Simulation summary

[PBE] ordered Zr0.5Ti0.5N in P4/mmm, No. 123: formation energy = -1.7 eV/atom
[PBEsol+D3] C in Fd-3m, (111) surface, 6.2 Å film, hydrogen-capped: ionization potential = 3.7 eV
[r2SCAN] WTeMoO9 in P3m1, No. 156: electron effective mass = 0.64 m_e
[LDA+SOC] hcp Ag in P63/mmc, (0001) surface, 9.6 Å film: work function = 4.9 eV [observed: Ag (fcc, Fm-3m): work function 4.3 eV]
[LDA] LaNdB8C4 in I4/mmm, No. 139 (remark: not the ground state): volume = 9 Å³/atom
[PBE] In2ScAlO6 in P-6m2, No. 187, neutral Sc monovacancy (VSc), 40 atoms/cell: net spin moment of the cell = 3 μB, largest spin moment on one atom = 0.547 μB
[PBEsol] Ti2ZnSn in Pmmm, No. 47, (110) face, d_slab = 4.7 Å: work function = 4.6 eV
[r2SCAN+D3(BJ)] WSSe in P-3m1, No. 164, two-dimensional structure, 3L (remark: doubtful): electron affinity = 4.2 eV
[PBE+D3(BJ)] copper diselenide (CuSe2) in Pnnm, No. 58, (010) face, d_slab = 15.3 Å: work function = 5.0 eV
[PET-OMat-S (machine-learned potential)] strontium disilicide (SrSi2) in P4132, No. 213, La-on-Sr substitution (LaSr), 1/16 substitution: substitution energy = -0.3 eV
[MACE-MPA-0 (machine-learned potential)] MgZnGe2O6 in R3, No. 146: bulk modulus = 159 GPa
[PBEsol] HfWO5 in Pmma (remark: doubtful: the gap is so narrow that the bands may be crossed or inverted): computed band gap = 0.1 eV
[GFN1-xTB (tight binding)] diamond-cubic Ge in Fd-3m: shear modulus (Hill average) = 32.27 GPa, Young's modulus (Hill average) = 83.93 GPa, elastic constant C11 = 104.1 GPa, elastic constant C12 = 53.10 GPa, elastic constant C44 = 37.79 GPa, Poisson's ratio (Hill average) = 0.300 [observed: shear modulus 56.4 GPa (isotropic-solid value), Young's modulus 138 GPa, C11 124 GPa (diamond, 298 K, ultrasound), C12 48.26 GPa, C44 67.7 GPa (diamond structure, 298 K), Poisson's ratio 0.207 (isotropic average of measured elastic constants)]
[optB88-vdW] NaCl-type yttrium monoantimonide: formation energy = -1.3 eV/atom [observed: formation enthalpy -53 kcal/mol, or -1.15 eV/atom (NaCl type)]
[MS2] Ga4AlP4As in Imm2, No. 44, (100) face, d_slab = 5.8 Å: electron affinity = 5.0 eV
[PBEsol] ordered Sn0.5Ge0.5O2 in Cmmm, No. 65, (010) face, d_slab = 13.1 Å: electron affinity = 6.5 eV
[CHGNet 0.3.0+D3(BJ) (machine-learned potential)] wurtzite cadmium monosulfide in P63mc, No. 186, (10-10) face, d_slab = 14.3 Å: surface energy = 0.4 J/m2
[HSE06@PBE] Bi2SSeTe in R3m, No. 160, two-dimensional structure, 1-layer-thick film: computed smallest direct gap = 1.681 eV
[PBE] orthorhombic tridymite (silicon(IV) oxide) in C2221, No. 20: volume = 16 Å³/atom [observed: volume 15.08 Å³/atom (diffraction)]
[PBEsol] Cs2NaFeF6 in Fm-3m, No. 225, (110) face, d_slab = 12.3 Å: largest spin moment on one atom = 4.119 μB
[PBE] CoIr3 in Imm2, No. 44: density of states within about 0.4 eV of the Fermi level = 1.135 states/eV per atom, spin polarisation near the Fermi level = -7.52 %, largest spin moment on one atom = 1.912 μB, Drude plasma energy (mean over directions) = 5.939 eV, resistivity times mean free path, ρλ (mean over directions) = 6.573 10⁻¹⁶ Ω m², energy of mixing from Co and Ir in the P63/mmc structure = -38.17 meV/atom
[HSE06@PBE] CO2 in P3221, (0001) surface, 6.1 Å film: electron affinity = 3.3 eV
[PBE] ordered Mg0.5Zn0.5O in R-3m, No. 166, (11-20) face, d_slab = 4.6 Å: ionization potential = 4.4 eV
[PBEsol] Ag2MgGeTeS3 in Cc, No. 9: density = 4.754 g/cm³, mean distance to the nearest neighbour = 2.371 Å, lattice constant a = 11.10 Å, lattice constant b = 8.145 Å, lattice constant c = 8.293 Å, β of the conventional cell = 90.89 °
[r2SCAN] cubic YSn3, (111) face, d_slab = 13.4 Å: mean distance to the nearest neighbour = 3.142 Å, distance between the film's outermost nuclei = 11.00 Å, shortest distance between two atoms = 3.097 Å
[HSE06@PBE] AgTlTe in Pnma, No. 62, (010) face, d_slab = 9.9 Å: computed smallest direct gap = 1.808 eV
[LDA] SiGe7 in Amm2, neutral Ge vacancy (site 4 of 5), 32-atom cell, Si-rich (remark: doubtful: it includes the strain energy of another functional's geometry): formation energy = 2.9 eV
[r2SCAN] In2SiGeO7 in Imma, No. 74 (remark: doubtful: the cell and its end members may not have kept one structure): energy of mixing from In2Ge2O7 and In2Si2O7 in the Fd-3m structure = -1.996 meV/atom
[PBE] gallium monophosphide (GaP) in I-4m2, No. 119, +1.2% biaxial strain in the (001) plane: lattice constant a = 3.938 Å, lattice constant c = 5.451 Å
[PBE] SnGe4Si in P3m1, Al substituting for Si, 1 in 4: lattice constant a = 4.145 Å, lattice constant c = 10.23 Å, mean distance from the doped site to its 4 nearest neighbours = 2.507 Å, change in volume per atom = 0.398 %
[MACE-MPA-0 (machine-learned potential)] In2Al8P5Sb2As3 in Cm: volume = 24 Å³/atom
[HSE06@PBE] GeSi3O8 in Immm, (010) surface, 9.1 Å film: computed smallest direct gap = 4.799 eV